First-principles data

CsCl-type YAu
functional: vdW-DF2
lattice constant a: 3.692 Å
experiment: a = 3.559 Å (CsCl type, 298 K)

Mo5Ge3 in P63/mcm
functional: DFT-PBEsol
lattice constant a: 7.378 Å

RhPb in P6/mmm
functional: revTPSS
lattice constant a: 5.660 Å
lattice constant c: 4.460 Å
experiment: a = 5.678, c = 4.428 Å (diffraction)

matlockite-type BaClF in P4/nmm
functional: HSEsol
lattice constant a: 4.346 Å
lattice constant c: 7.157 Å
experiment: a = 4.394, c = 7.225 Å (diffraction)

W5Si3-type Cr₅Si₃
functional: revPBE
lattice constant a: 9.110 Å
lattice constant c: 4.602 Å
experiment: a = 9.17, c = 4.636 Å (tetragonal, X-ray diffraction)

orthorhombic zinc germanium dinitride
functional: rVV10
lattice constant a: 5.544 Å
lattice constant b: 6.528 Å
lattice constant c: 5.285 Å
experiment: a = 5.467, b = 6.446, c = 5.191 Å (powder XRD, on the paper's own axes)

NdIr2 in Fd-3m
functional: DFT-PBE
lattice constant a: 7.687 Å
experiment: a = 7.605 Å (C15 Cu2Mg type)

monazite europium orthophosphate
functional: HSE06+D3
lattice constant a: 6.307 Å
lattice constant b: 6.837 Å
lattice constant c: 7.974 Å
cell angle β: 126.33 degrees
experiment: b = 6.864 Å (powder X-ray diffraction, on the paper's own axes)